Simulation summary

[OFR2] Mg1 Pt3 [Cmmm], Mg-site Cd (Cd_Mg), sublattice concentration 1/8 (remark: doubtful: it includes the strain energy of another functional's geometry): substitution energy = 1.26 eV
[DFT (PBEsol)] O2 Si1 [Ibam], Si-site Ir (Ir_Si) (site 1 of 2), 16.7% Ir doping: net spin moment of the cell = 1 μB, largest spin moment on one atom = 0.439 μB
[PBEsol+U] F1 O1 Pu1 [P4/nmm]: volume = 15.0 Å³ per atom
[r2SCAN meta-GGA] Al2 Nb2 Ti1 [P4/mbm], neutral Ti vacancy (V_Ti), relative to the pure elements, supercell of 30 atoms: formation energy = 4.04 eV
[rVV10] Mo1 Re1 S3 Te1 [Pm]: calculated band gap = 0.00 eV
[AM05] chalcopyrite ZnSnAs2 [I-42d], Ta substituting for Sn, 1 in 8: calculated gap between filled and empty levels = 0.000 eV
[HSE06 hybrid DFT] O5 Ta2 [Cmmm], Ta-site Mo (Mo_Ta), 25% Mo doping (remark: doubtful): calculated widest gap near the Fermi level = 1.062 eV [measured: undoped O5 Ta2 (Amm2): band gap = 4.0 eV (powder, diffuse reflectance)]
[r2SCAN meta-GGA] Ca1 Ga1 Rh2 Si1(100) surface [I4mm], d_slab = 6.2 Å: surface energy = 1.71 J/m²